Calculated properties

With PET-OMat-S (machine-learned potential), we obtain for AlB2N3 in I-4m2 (+0.5% biaxial strain in the (100) plane) a mean lattice thermal conductivity at 300 K of 149.7 W/(m K), a lattice thermal conductivity across the c axis at 300 K of 174.0 W/(m K) and a mean lattice thermal conductivity at 300 K with a single isotope of each element of 160.2 W/(m K).
With PET-MAD-S 1.6 (machine-learned potential), we obtain for PbFCl-type LaSF a mean lattice thermal conductivity at 300 K of 4.772 W/(m K), a lattice thermal conductivity across the c axis at 300 K of 5.095 W/(m K), a lattice thermal conductivity along the c axis at 300 K of 4.128 W/(m K) and a mean lattice thermal conductivity at 300 K with a single isotope of each element of 4.779 W/(m K).
Calculations on rock-salt BaS in Fm-3m (+0.75% biaxial strain in the (111) plane) with PET-OMat-S+D3(BJ) (machine-learned potential) yield a mean lattice thermal conductivity at 300 K of 7.146 W/(m K), a lattice thermal conductivity across the c axis at 300 K of 7.189 W/(m K), a lattice thermal conductivity along the c axis at 300 K of 7.060 W/(m K) and a mean lattice thermal conductivity at 300 K with a single isotope of each element of 7.187 W/(m K).
Calculations on GeSi2 in No. 119 with PET-MAD-S 1.6 (machine-learned potential) yield a mean lattice thermal conductivity at 300 K of 77.13 W/(m K), a lattice thermal conductivity across the c axis at 300 K of 84.95 W/(m K), a lattice thermal conductivity along the c axis at 300 K of 61.49 W/(m K) and a mean lattice thermal conductivity at 300 K with a single isotope of each element of 87.66 W/(m K).
With PET-OMAD-S (machine-learned potential), we obtain for rhombohedral TiBaO3 a mean lattice thermal conductivity at 300 K of 6.842 W/(m K), a lattice thermal conductivity across the c axis at 300 K of 7.017 W/(m K), a lattice thermal conductivity along the c axis at 300 K of 6.491 W/(m K) and a mean lattice thermal conductivity at 300 K with a single isotope of each element of 6.864 W/(m K). In experiments on TiBaO3 (P4mm), the thermal conductivity is 3 W/(m K) (ceramic), the thermal conductivity is 5.5 W/(m K) (in the basal plane, 300 K, steady state) and the thermal conductivity is 2.6 W/(m K) (single crystal, along c, 295 K, frequency-domain thermoreflectance).
With DFT (PBEsol), we obtain for zinc blende BAs a mean lattice thermal conductivity at 300 K of 1218 W/(m K) and a mean lattice thermal conductivity at 300 K with a single isotope of each element of 1397 W/(m K). In the lab, it shows a thermal conductivity of 1300 W/(m K) (cubic).
Calculations on zinc-blende BP in F-43m (at 3 GPa) with PET-MAD-S 1.6 (machine-learned potential) yield a mean lattice thermal conductivity at 300 K of 493.4 W/(m K) and a mean lattice thermal conductivity at 300 K with a single isotope of each element of 545.9 W/(m K). Measurements on BP (zincblende, F-43m) at ambient pressure find a thermal conductivity of 4.6 W/(cm K).
Calculations on LiZnPS4 in I-4 (at 4.5 GPa) with PET-MAD-S 1.6+D3(BJ) (machine-learned potential) yield a mean lattice thermal conductivity at 300 K of 5.076 W/(m K), a lattice thermal conductivity across the c axis at 300 K of 4.542 W/(m K), a lattice thermal conductivity along the c axis at 300 K of 6.146 W/(m K) and a mean lattice thermal conductivity at 300 K with a single isotope of each element of 5.135 W/(m K).
With PET-OMat-S (machine-learned potential), we obtain for 3R-AlCuO2 a mean lattice thermal conductivity at 300 K of 47.79 W/(m K), a lattice thermal conductivity across the c axis at 300 K of 41.15 W/(m K), a lattice thermal conductivity along the c axis at 300 K of 61.09 W/(m K) and a mean lattice thermal conductivity at 300 K with a single isotope of each element of 48.41 W/(m K). When it is measured, the thermal conductivity is 3.5 W/(m K) (delafossite, 298 K, bulk material) and the thermal conductivity is 3.5 W/(m K) (delafossite, 298 K).
With PET-OMat-S (machine-learned potential), we obtain for O3-ScNaO2 (biaxial ε∥ = -1%, (0001) plane) a mean lattice thermal conductivity at 300 K of 11.13 W/(m K), a lattice thermal conductivity across the c axis at 300 K of 13.79 W/(m K), a lattice thermal conductivity along the c axis at 300 K of 5.811 W/(m K) and a mean lattice thermal conductivity at 300 K with a single isotope of each element of 11.14 W/(m K).
Calculations on ilmenite CdTiO3 in R-3 with PET-OMat-S (machine-learned potential) yield a mean lattice thermal conductivity at 300 K of 4.313 W/(m K), a lattice thermal conductivity across the c axis at 300 K of 4.351 W/(m K), a lattice thermal conductivity along the c axis at 300 K of 4.237 W/(m K) and a mean lattice thermal conductivity at 300 K with a single isotope of each element of 4.350 W/(m K).
Calculations on B3 BeS with DFT (PBEsol) yield a mean lattice thermal conductivity at 300 K of 185.3 W/(m K) and a mean lattice thermal conductivity at 300 K with a single isotope of each element of 205.3 W/(m K).
With DFT (PBEsol), we obtain for rock salt SrS (at 2 gigapascals) a mean lattice thermal conductivity at 300 K of 15.93 W/(m K) and a mean lattice thermal conductivity at 300 K with a single isotope of each element of 16.11 W/(m K).
Calculations on half-Heusler FeVSb (at 8 gigapascals) with PET-MAD-S 1.6 (machine-learned potential) yield a mean lattice thermal conductivity at 300 K of 24.83 W/(m K) and a mean lattice thermal conductivity at 300 K with a single isotope of each element of 25.11 W/(m K). Experiment gives FeVSb (half-Heusler, F-43m) at ambient pressure a thermal conductivity of 13 W/(m K) (298 K).
Calculations on MgZnSe2 in P3m1 (+2% biaxial strain in the (0001) plane) with PET-MAD-S 1.6+D3(BJ) (machine-learned potential) yield a mean lattice thermal conductivity at 300 K of 13.26 W/(m K), a lattice thermal conductivity across the c axis at 300 K of 13.95 W/(m K), a lattice thermal conductivity along the c axis at 300 K of 11.88 W/(m K) and a mean lattice thermal conductivity at 300 K with a single isotope of each element of 14.15 W/(m K).
With PET-OMAD-S (machine-learned potential), we obtain for MgCdS2 in P-4m2 (+2% biaxial strain in the (001) plane) a mean lattice thermal conductivity at 300 K of 10.40 W/(m K), a lattice thermal conductivity across the c axis at 300 K of 11.63 W/(m K), a lattice thermal conductivity along the c axis at 300 K of 7.944 W/(m K) and a mean lattice thermal conductivity at 300 K with a single isotope of each element of 10.72 W/(m K).
Calculations on ordered In0.25Ga0.75P in No. 115 with PET-OMat-S (machine-learned potential) yield a mean lattice thermal conductivity at 300 K of 41.98 W/(m K), a lattice thermal conductivity across the c axis at 300 K of 46.58 W/(m K), a lattice thermal conductivity along the c axis at 300 K of 32.80 W/(m K) and a mean lattice thermal conductivity at 300 K with a single isotope of each element of 43.67 W/(m K).
With PET-MAD-S 1.6+D3(BJ) (machine-learned potential), we obtain for hexagonal LiO (at 4.5 gigapascals) a mean lattice thermal conductivity at 300 K of 12.92 W/(m K), a lattice thermal conductivity across the c axis at 300 K of 14.55 W/(m K), a lattice thermal conductivity along the c axis at 300 K of 9.650 W/(m K) and a mean lattice thermal conductivity at 300 K with a single isotope of each element of 13.15 W/(m K).
With DFT (PBEsol), we obtain for GaP a mean lattice thermal conductivity at 300 K of 105.3 W/(m K) and a mean lattice thermal conductivity at 300 K with a single isotope of each element of 117.5 W/(m K). As measured, GaP (F-43m) has a thermal conductivity of 110 W/(m K) (298 K, undoped).
With PET-OMat-S (machine-learned potential), we obtain for zinc-blende SiGe in F-43m (at 1 GPa) a mean lattice thermal conductivity at 300 K of 116.4 W/(m K) and a mean lattice thermal conductivity at 300 K with a single isotope of each element of 161.0 W/(m K).
With PET-OMat-S (machine-learned potential), we obtain for zinc-blende ZnS in F-43m (+3% biaxial strain in the (001) plane) a mean lattice thermal conductivity at 300 K of 23.59 W/(m K), a lattice thermal conductivity across the c axis at 300 K of 23.40 W/(m K), a lattice thermal conductivity along the c axis at 300 K of 23.96 W/(m K) and a mean lattice thermal conductivity at 300 K with a single isotope of each element of 24.95 W/(m K). Experimentally, unstrained ZnS (F-43m) has a thermal conductivity of 27 W/(m K) (m-ZnS grade). Experimentally, unstrained ZnS (cubic, F-43m) has a thermal conductivity of 0.27 W/(cm K) (300 K). Experimentally, unstrained ZnS (zincblende, F-43m) has a thermal conductivity of 0.264 W/(cm K) (273 K).
Calculations on AlSc2N3 in No. 164 with PET-OMat-S (machine-learned potential) yield a mean lattice thermal conductivity at 300 K of 17.25 W/(m K), a lattice thermal conductivity across the c axis at 300 K of 17.22 W/(m K), a lattice thermal conductivity along the c axis at 300 K of 17.31 W/(m K) and a mean lattice thermal conductivity at 300 K with a single isotope of each element of 17.25 W/(m K).
With PET-MAD-S 1.6 (machine-learned potential), we obtain for Sr2NBr in R-3m a mean lattice thermal conductivity at 300 K of 3.453 W/(m K), a lattice thermal conductivity across the c axis at 300 K of 4.054 W/(m K), a lattice thermal conductivity along the c axis at 300 K of 2.251 W/(m K) and a mean lattice thermal conductivity at 300 K with a single isotope of each element of 3.483 W/(m K).
With PET-OMAD-S (machine-learned potential), we obtain for GaAlP2 in P-4m2 a mean lattice thermal conductivity at 300 K of 35.22 W/(m K), a lattice thermal conductivity across the c axis at 300 K of 39.39 W/(m K), a lattice thermal conductivity along the c axis at 300 K of 26.88 W/(m K) and a mean lattice thermal conductivity at 300 K with a single isotope of each element of 36.06 W/(m K).